cubic Co₂GeNb (Fm-3m) / SCAN / calculated band gap Eg 0.0 eV
hexagonal tungsten(VI) oxide (P6/mmm), (11-20) in-plane biaxial strain of +2%, no out-of-plane cell relaxation / PBEsol / calculated band gap Eg 0.5 eV; vs expt.: WO3 (P6/mmm): band gap 2.81 eV (nanostructure, UV-vis diffuse reflectance)
monoclinic NiO₄V (C2/m) / HSE06 (remark: doubtful) / calculated band gap Eg 1.0 eV
tetragonal AlCo₄GaTi₂ (P4/mmm), P4/mmm ordered phase, 67% dissimilar pairs / PBEsol / calculated band gap Eg 0.0 eV
cubic GaMn₃ (Fm-3m) / HSE06 / calculated band gap Eg 0.0 eV; vs expt.: GaMn3 (tetragonal DO22, I4/mmm): band gap 0 eV (a metal, no gap)
orthorhombic Fe₅Ge₂Si (Fmmm) / r2SCAN (remark: not the ground state) / calculated band gap Eg 0.0 eV
tetragonal Au₂EuMg₂ (I4/mmm) / r2SCAN / calculated band gap Eg 0.0 eV
rhombohedral AgI₃ (R-3m) / AM05 (remark: doubtful: the gap is so narrow that the bands may be crossed or inverted) / calculated band gap Eg 0.0 eV
monoclinic Co₂Ni₃Pt₅ (C2/m), +1.6% equibiaxial strain in (001) / PBEsol+SOC / calculated band gap Eg 0.0 eV
cubic AlCr₄CuSe₈ (F-43m) / HSE06 / calculated band gap Eg 1.0 eV
Mn5Cu (Cmmm) / PBEsol+SOC / calculated band gap Eg 0.0 eV
monoclinic Ag₂Br₄KRb₅ (C2/m), -2.25% [100] uniaxial strain / RS-DDH / calculated band gap Eg 3.3 eV
triclinic C₆H₂Ga₂Cl₂O₄ (P-1), +0.8% [100] uniaxial strain / HSE06+D3 / calculated band gap Eg 2.3 eV
C11b niobium disilicide (I4/mmm), shear strain of +4.5% between the [100] and [001] directions / r2SCAN / calculated band gap Eg 0.0 eV; vs expt.: unstrained NbSi2 (P6222): band gap 0 eV (a metal, no gap)
triclinic NbO₁₀V₃ (P1) / PBEsol / calculated band gap Eg 1.4 eV
tetragonal CuOs₄V₅ (P4/mmm), in the unit cell of V₅CuFe₄ / r²SCAN-L / calculated band gap Eg 0.0 eV
monoclinic Cd₂Cl₁₂Ir₂KRb (C2), -1% [100] uniaxial strain / HSE06 / calculated band gap Eg 3.8 eV
cubic InIr₂Sc (Fm-3m) / LDA / calculated band gap Eg 0.0 eV
monoclinic B₃O₁₅P₃PbSr₂ (C2), +1% [100] uniaxial strain / PBEsol / calculated band gap Eg 4.9 eV
orthorhombic GaPd (Pnma) / LDA / calculated band gap Eg 0.0 eV
triclinic C₅H₅NTe₃ (P-1), at a pressure of 4.5 GPa / PBE0-1/3 (remark: doubtful) / calculated band gap Eg 1.8 eV
tetragonal AgCaFTe (P4/nmm), -1% [001] uniaxial strain / WC / calculated band gap Eg 1.2 eV
rhombohedral Ti₃V₂ (R-3m) / PBEsol / calculated band gap Eg 0.0 eV
trigonal GeSiTa (P3₁12), -0.8% [0001] uniaxial strain / HSE03 / calculated band gap Eg 0.0 eV; vs expt.: unstrained GeSiTa (phase not stated): band gap 0 eV (metallic, no gap)